Computed values

| Crystal | Symmetry | Method | Result | measured |
|---|---|---|---|---|
| CaRu2P2 | I4/mmm | r2SCAN with the coupling to phonons | Sommerfeld coefficient γ in r2SCAN 3.78 mJ/(mol K²) | - |
| BiGeSbO6 | P312 | r2SCAN, with polar phonons by Feynman's polaron | mass of the electrons' large polaron 0.620 mₑ; mass of the holes' large polaron 0.999 mₑ | - |
| ZnP5S3 | P-1 | r2SCAN+rVV10 with independent particles and HSE06's gap | electronic permittivity by independent particles 7.58; spread of the onset of absorption between polarisations 1.26 eV; limiting solar efficiency of a film 500 nm thick 27.7 %; absorption coefficient at 589 nm 6.96 per μm | - |
| Ag2HgI3Cl | P1 | r2SCAN | formation energy -0.41 eV/atom | - |
| Li2MgAu | F-43m | r2SCAN | formation energy -0.44 eV/atom | - |
| TbPO4 | Cmcm | r2SCAN | density 5.76 g/cm³; energy above competing phases 21 meV/atom | - |
| CaPd2Ge2 | I4/mmm | PBEsol | net magnetic moment 0.00 μB/atom | - |
| NaLiCu2O4 | P-1 | HSE06 | calculated least direct gap 2.78 eV | - |
| layered perovskite Sr2TiO4 | - | r2SCAN+rVV10 | formation energy -3.42 eV/atom | formation enthalpy = -3.387 eV/atom (298 K, Kubaschewski's thermochemical tables) |
| LaScSb | I4/mmm | r2SCAN | largest atomic moment 0.66 μB; magnetisation 0.24 T; size of the spin polarisation at Fermi level 28 %; lead of parallel spins over the best other order 7 meV per magnetic atom | - |
| Li4Mn2CuAs3 | P63/mmc | HSE06 | calculated least direct gap 1.49 eV | - |
| Ba(N3)F | P63/mmc | PBEsol | density 3.45 g/cm³ | - |